Calculated properties

r2SCAN predicts that ZnSnSb2 (space group I-42d) has a calculated bandgap energy of 0.18 eV. In experiments on ZnSnSb2 (I-42d), the band gap is 0.4 eV. r2SCAN-L gives SnV2BaO6 (space group P4/mmm, no. 123) a calculated bandgap energy of 0.00 eV. DD-RSH-CAM gives C8H20Cl4Se2Sn (space group P21/c, no. 14) (at 1 GPa) a calculated bandgap energy of 5.33 eV. HSE06 gives ordered Rb2MgSn0.5Si0.5 (space group Amm2, no. 38) (constrained to the Cs4Mg2SnSi lattice) a calculated bandgap energy of 0.21 eV. PBEsol gives NbMoCo10 (space group R-3) a calculated bandgap energy of 0.00 eV. r2SCAN predicts that AlIn5N3As3 (space group P3m1, no. 156) ([0001]–[11-20] shear strain: +4.5%) has a calculated bandgap energy of 0.00 eV. GFN1-xTB (tight binding) predicts that ZrNb3Se8 (space group R-3m) (+2.4% biaxial strain in the (0001) plane) (remark: doubtful: it relaxed to a cell whose proportions differ from the given one's by over 8%) has a calculated bandgap energy of 0.00 eV. HSEsol gives PbTi3O7 (space group P21/m) a calculated bandgap energy of 3.20 eV.